At the DFT-PBE level, the magnesium cadmium zinc telluride MgCd₂ZnTe₄ in I-4 shows a cell volume per atom of 34 Å^3/atom.
At the DFT-PBE level, the titanium molybdenum vanadium silicide Ti₂MoVSi₄ in Pmm2 (biaxial ε_∥ = -1.5%, (010) plane) shows a unit-cell parameter a of 2.894 Å, a b-axis length of 8.108 Å, a lattice parameter c of 4.851 Å, a mass per unit volume of 5.178 g/cm^3, an avg. NN distance r_NN of 2.580 Å and a shortest Ti–X distance (X in the first shell) of 2.647 Å.
At the rigid-ion Morse (force field) level, orthorhombic GdScO₃ (biaxial ε_∥ = +2%, (001) plane) shows a cell volume per atom of 13 Å^3/atom. As measured, unstrained GdScO3 (Pnma) has a volume of 12.47 Å³/atom (diffraction).
At the DFT-PBE level, CsKTeCl₆ in F-43m shows a theoretical lowest direct bandgap of 2.833 eV.
At the PBE+D3(BJ) level, Sn2S3Se in P3m1 shows a CBM effective mass of 0.33 m₀.
According to DFT-PBEsol, Cd8Se5Te3 in P3m1 (-2% biaxial strain in the (0001) plane) has an out-of-plane strain ε_⊥ for the (0001) orientation of 1.852 %.
At the PET-OMat-S (machine-learned potential) level, ordered MgSe₀.₇₅S₀.₂₅ in P-43m (remark: without LO-TO splitting) shows a top zone-centre optical mode of 311 cm⁻¹.
At the DFT-PBE level, NbMo in Cmmm shows a N(E) within ~0.2 eV of E_F of 0.648 states/eV per atom and a mean magnitude of the group velocity on the Fermi surface of 7.403 10⁵ m/s.